DFT results

Q: What does HSE06 give for MgGeTl<sub>2</sub>In<sub>2</sub>O<sub>8</sub> (Cm)?
A: The theoretical band gap is 1.84 eV.

Q: What does HSE06 give for ZnIn3AsTe4 (P1)?
A: The theoretical band gap is 1.38 eV.

Task: estimate the HSE06 result for Ba2In2O5 (Ima2) (+2% uniaxial strain along [010]).
Answer: theoretical band gap 2.20 eV
Experimentally, Ba2In2O5 (Ima2) has an optical gap of 2.94 eV (at an unstated temperature, by diffuse reflectance spectroscopy, on a polycrystal).

Q: What does r²SCAN+D3(BJ)-ATM give for MoP (P-6m2) (+3.6% shear strain between [11-20] and [0001])?
A: The theoretical band gap is 0.00 eV.
In experiments on unstrained MoP (P-6m2), the band gap is 0 eV (a metal, no gap).

Q: What does HSE06 give for Nb<sub>4</sub>GaS<sub>8</sub> (F-43m) (external pressure of 4 GPa)?
A: The theoretical band gap is 0.00 eV.
In the lab, Nb4GaS8 (cubic lacunar spinel, F-43m) at ambient pressure shows a band gap of 0.13 eV (single crystal, 300 K, infrared reflectivity).

Task: estimate the PBEsol result for spinel GeFe<sub>2</sub>O<sub>4</sub>.
Answer: theoretical band gap 0.00 eV
In experiments on it, the optical gap is 2.3 eV (spinel, single crystal, approximate, optical absorption edge).

Q: What does rev-vdW-DF2 give for titanium disulfide (P6<sub>3</sub>mc)?
A: The theoretical band gap is 0.00 eV.
Experiment gives TiS2 (C6, P-3m1) an optical gap of 0.7 eV (298 K, Ti1+xS2, x near 0).

Task: estimate the HSE06 result for NbCu<sub>3</sub>Al (Cmcm) ([001] axis strained uniaxially by +0.75%).
Answer: theoretical band gap 0.00 eV

Task: estimate the r2SCAN result for GaBAs<sub>2</sub> (R3m).
Answer: theoretical band gap 0.42 eV

Task: estimate the OFR2 result for LiBi<sub>4</sub>Nb<sub>3</sub>O<sub>14</sub> (C2/c).
Answer: theoretical band gap 2.89 eV
Measurements on LiBi4Nb3O14 (C2/c) find a band gap of 3.0 eV.

Q: What does r²SCAN+D3(BJ) give for Cu<sub>4</sub>CdHgBr<sub>8</sub> (Amm2)?
A: The theoretical band gap is 0.63 eV.

Task: estimate the r²SCAN+D3(BJ) result for C12H8AgN5O3 (No. 5) (pressurized to 3 GPa).
Answer: theoretical band gap 1.68 eV

Q: What does HSE12 give for AgAlTe2 (Cm)?
A: The theoretical band gap is 0.00 eV.
In experiments on AgAlTe2 (chalcopyrite, I-42d), the band gap is 2.27 eV (direct).

Task: estimate the PBEsol+DMFT result for V<sub>5</sub>Pt<sub>7</sub> (C2/m).
Answer: theoretical band gap 0.00 eV

Task: estimate the r2SCAN result for Cs<sub>3</sub>InF<sub>6</sub> (I4/mmm).
Answer: theoretical band gap 5.53 eV

Q: What does GW (G0W0 from PBE) give for GeAsS<sub>3</sub> (C2/m) (in the SiAsS<sub>3</sub> lattice)?
A: The theoretical band gap is 2.10 eV.

Q: What does QSGW give for lanthanum fluoride (P6<sub>3</sub>/mmc) ([0001] axis strained uniaxially by +1%)?
A: The theoretical band gap is 12.81 eV.
Experimentally, unstrained LaF3 (P-3c1) has a band gap of 9.7 eV.

Task: estimate the HSE06 result for HgZn<sub>4</sub>S<sub>2</sub>Se<sub>3</sub> (R3m) (biaxially strained by -1.6% in the (10-10) plane).
Answer: theoretical band gap 1.87 eV

Task: estimate the rVV10 result for C<sub>5</sub>H<sub>6</sub>N<sub>2</sub>O<sub>5</sub> (P-1) (biaxially strained by -2.4% in the (001) plane).
Answer: theoretical band gap 2.37 eV

Task: estimate the rev-vdW-DF2 result for YCuSTe (R-3m).
Answer: theoretical band gap 0.85 eV

Q: What does HSEsol give for NaScSe<sub>2</sub> (P3m1) (in the CuScSe<sub>2</sub> lattice)?
A: The theoretical band gap is 2.62 eV.

Task: estimate the HSE06 result for CaRhO<sub>6</sub>Br (P312) (biaxially strained by -1.2% in the (0001) plane) (remark: doubtful: two programs disagree under PBEsol).
Answer: theoretical band gap 2.66 eV

Task: estimate the rev-vdW-DF2 result for TiPt<sub>2</sub>Se<sub>3</sub>Te<sub>3</sub> (P31m).
Answer: theoretical band gap 0.00 eV

Q: What does HSE06 give for Ca<sub>3</sub>Ga<sub>2</sub>O<sub>6</sub> (I4/mmm) (ε = +2% along [100], all other strain components zero)?
A: The theoretical band gap is 3.13 eV.

Q: What does HSE06 give for Ni<sub>4</sub>V<sub>2</sub>Ge<sub>5</sub> (Ibam) ([100] axis strained uniaxially by +1%)?
A: The theoretical band gap is 0.00 eV.

Q: What does HSE06+D3(BJ) give for Nb<sub>2</sub>Se<sub>5</sub> (Pmmn) (in the V<sub>2</sub>Se<sub>5</sub> lattice)?
A: The theoretical band gap is 0.00 eV.

Task: estimate the LDA result for Si<sub>5</sub>CSn<sub>4</sub> (R3m) (external pressure of 3 GPa).
Answer: theoretical band gap 0.00 eV

Task: estimate the HSE12s result for Fe<sub>2</sub>CoMn<sub>3</sub> (P2/m) (external pressure of 12 GPa).
Answer: theoretical band gap 0.00 eV

Task: estimate the PBEsol result for Au2FeGeSe4 (Pmn21) (remark: not the ground state).
Answer: theoretical band gap 0.00 eV

Task: estimate the HLE17 result for Ge<sub>2</sub>HfCl<sub>7</sub>F (Cm).
Answer: theoretical band gap 3.37 eV

Task: estimate the r2SCAN result for Sn3Si4Ge7 (R3m) (R3m order with 43% unlike pairs).
Answer: theoretical band gap 0.00 eV

Task: estimate the PBEsol result for Ti<sub>3</sub>Ag<sub>3</sub>Pt<sub>2</sub> (R-3m).
Answer: theoretical band gap 0.00 eV